Calculated properties

SrVNO2 (Ima2) / DFT (r2SCAN) / mean atomic volume 12.0 Å³/atom
Mg3ZnSe4 (Amm2) / DFT (r2SCAN) / mean atomic volume 26.5 Å³/atom
CsKGa2Pb2 (P4mm) / DFT (r2SCAN) / mean atomic volume 35.3 Å³/atom
palladium silver oxide (PdAgO2) (Pmmm), +2% biaxial strain in the (001) plane / rev-vdW-DF2 / mean atomic volume 14.0 Å³/atom
CaCo2GeP (I4mm) / DFT-PBEsol / mean atomic volume 14.5 Å³/atom
strontium calcium chloride (SrCa3Cl8) (Pm-3m) / DFT (r2SCAN) / mean atomic volume 25.9 Å³/atom
intermetallic Ta4Ni3 (P6/mmm) / EAM (force field) / mean atomic volume 14.7 Å³/atom
TaVB4 (P6/mmm), 2 + 2 superlattice / HISS+SOC / mean atomic volume 8.2 Å³/atom
cadmium lead sulfide (CdPb3S4) (R3m), at 0.5 GPa / hybrid DFT (HSE06) / mean atomic volume 31.9 Å³/atom
intermetallic Ti3Rh (Pm-3n) / OFR2 / mean atomic volume 15.4 Å³/atom
intermetallic Hf5Cd (P4/mmm), -1% uniaxial strain along [100] / r2SCAN+SOC / mean atomic volume 21.9 Å³/atom
KMg4SbBi2 (P4/mmm), +2.4% uniaxial strain along [001] / DFT-PBEsol / mean atomic volume 31.2 Å³/atom
copper vanadium oxide (CuVO3) (Cmcm) / r2SCAN+D3(BJ)-ATM / mean atomic volume 13.7 Å³/atom
BaZrP2O8 (P-3m1) / r2SCAN+D3(BJ) / mean atomic volume 15.0 Å³/atom
Y2SeS (R3m) / PET-OMat-S (machine-learned potential) / mean atomic volume 22.8 Å³/atom
CsMg4P3 (P4/mmm) / DFT-PBEsol / mean atomic volume 24.6 Å³/atom
barium cobalt nickel antimonide (BaCoNiSb2) (I-4m2) / DFT-PBEsol / mean atomic volume 22.0 Å³/atom
monoclinic aluminum niobate, +1.5% uniaxial strain along [010] / DFT (r2SCAN) / mean atomic volume 11.8 Å³/atom
PbZn3Se2Te2 (R3m) / hybrid DFT (HSE06) / mean atomic volume 29.3 Å³/atom
scandium gold antimonide (ScAu2Sb) (P4/mmm) / DFT-PBEsol / mean atomic volume 19.2 Å³/atom
TiGe2 (P6222) / HISS / mean atomic volume 15.4 Å³/atom; vs experimental value: TiGe2 (Fddd): volume = 15.97 Å³/atom (diffraction)
intermetallic Nb3Mo3Al2 (Pmm2) / r2SCAN+D3(BJ)+SOC / mean atomic volume 16.0 Å³/atom
LaPd2Sn2 (C2/m) / r2SCAN+SOC / mean atomic volume 23.1 Å³/atom
Cs4AuBr2Cl (P2/m) / PET-MAD-S 1.6 (machine-learned potential) / mean atomic volume 46.7 Å³/atom